First-principles data

With BEEF-vdW, we obtain for AsC2Hf4S in #187 an enthalpy of formation of -1.2 eV per atom.

With PET-OMat-S (machine-learned potential), we obtain for C2ScTa in #166 (remark: without LO-TO splitting) a top zone-centre optical mode of 706 cm⁻¹.

With GGA-PBEsol, we obtain for Al2Ga4InN7 in #160 a volume of 10 Å³ per atom.

Calculations on Ga2Te5 in #12 with HSE06+D3(BJ) yield an enthalpy of formation of -0.3 eV per atom.

Calculations on YBiO4 in I41/amd with GGA-PBEsol (remark: doubtful) yield an ε_s of 17.

With LDA, we obtain for ordered Ta0.5Nb0.5Ru in #123 an enthalpy of formation of -0.3 eV per atom.

With r²SCAN, we obtain for S3Sc2 in #148 (at 1.5 GPa) a volume of 21 Å³ per atom.

Calculations on Cu2KNaSe2 in #164 (-1% biaxial strain in the (0001) plane) with r²SCAN yield a lowest optical-branch frequency at the BZ center (negative for an imaginary mode) of 51.45 cm⁻¹.

With GGA-PBEsol, we obtain for C2HfTa in #166 a room-temperature resistivity of 15 micro-ohm cm.

Calculations on MnTe4Ti in #164 (+2.25% shear strain between [11-20] and [0001]) with r2SCAN+rVV10 yield a magnetization M of 0.5 Bohr magnetons per atom.

With GGA-PBEsol, we obtain for NbOs3 in #221 a N(E) within ~0.2 eV of E_F of 1.044 states/eV per atom and a Fermi-surface average of v_F of 4.958 10⁵ m/s.

Experiment gives ScPt2Sn (Fm-3m) a volume of 17.28 Å³/atom (diffraction). With GGA-PBEsol, we obtain for ScPt2Sn in I4/mmm a volume of 17 Å³ per atom.